Computed values

Sb2S3 [R-3c] by DFT-r2SCAN => formation enthalpy -0.22 eV atom⁻¹ [experiment: Sb2S3 (Pnma): formation enthalpy -129.7 kJ/mol (powder, 298 K, direct synthesis calorimetry)]
trigonal Co3Pd2Ni3 [P3m1, no. 156] by DFT-PBEsol => formation enthalpy 0.08 eV atom⁻¹
tetragonal Ca2Co3As4 [P4mm, no. 99] by DFT (LDA) => formation enthalpy -0.72 eV atom⁻¹
rhombohedral IrCo3Pt [R3m, no. 160] by mBEEF (remark: doubtful: it includes the strain energy of another functional's geometry) => formation enthalpy -0.05 eV atom⁻¹